First-principles data

HISS gives Zr substituting for In (site 1 of 2) in epsilon-InSe (1 out of 16) a calculated maximum gap around the Fermi energy of 0.987 eV, a calculated HOMO-LUMO energy gap ΔE_HL of 0.000 eV and a maximum site-projected spin moment of 0.370 Bohr magnetons. In experiments on undoped InSe (P-6m2), the band gap is 1.31 eV (4 K, near-band-edge photoluminescence peak).

DD-r²SCANH gives ZrSSe (space group P3m1, #156) a calculated maximum gap around the Fermi energy of 1.071 eV and a calculated HOMO-LUMO energy gap ΔE_HL of 1.071 eV. Measurements on ZrSSe (P-3m1) find a band gap of 1.46 eV (single crystal, n-type, approximate).

GGA-PBEsol gives Sc3GaAl2N6 (space group P-3m1, #164) a calculated maximum gap around the Fermi energy of 0.878 eV and a calculated HOMO-LUMO energy gap ΔE_HL of 0.878 eV.

DSH gives In2Al5P4Sb3 (space group Cm, #8) a calculated maximum gap around the Fermi energy of 1.123 eV and a calculated HOMO-LUMO energy gap ΔE_HL of 1.123 eV.